Simulation summary

* 3R-WS2 (space group R3m), at 1.5 GPa: DD-r2SCANH calculated bandgap energy 1.4 eV; vs expt.: WS2 (3R, R3m) at ambient pressure: optical gap 2.07 eV
* Pb2CdI6 (space group #162): GW (G0W0 from r2SCAN) calculated bandgap energy 3.8 eV
* rock salt SrS, -0.8% uniaxial strain along [111]: DD-r2SCANH calculated bandgap energy 4.1 eV; vs expt.: unstrained SrS (Fm-3m): band gap 4.32 eV (an indirect gap, at an unstated temperature)
* Co3AlGa2 (space group #164): PBEsol calculated bandgap energy 0.0 eV
* GaAlB2N4 (space group #38): PBEsol calculated bandgap energy 3.0 eV
* rock salt InP (space group #225): LDA calculated bandgap energy 0.0 eV; vs expt.: InP (phase not stated): band gap 1.35 eV (p-type layer)
* AlAgCu4 (space group #216): HSE06 calculated bandgap energy 0.0 eV
* KAlSi (space group #187): HSE06 calculated bandgap energy 0.6 eV
* ScGaAl2N4 (space group Cm), -3% uniaxial strain along [001], other dimensions held: HSE06 calculated bandgap energy 4.6 eV
* KBaSrLa3Ca6 (space group I4mm): SOGGA calculated bandgap energy 0.0 eV
* Tl4AsBi3 (space group #215): OFR2 calculated bandgap energy 0.0 eV
* TiSnS2Se2 (space group #164), at 6 GPa: SG4 calculated bandgap energy 0.0 eV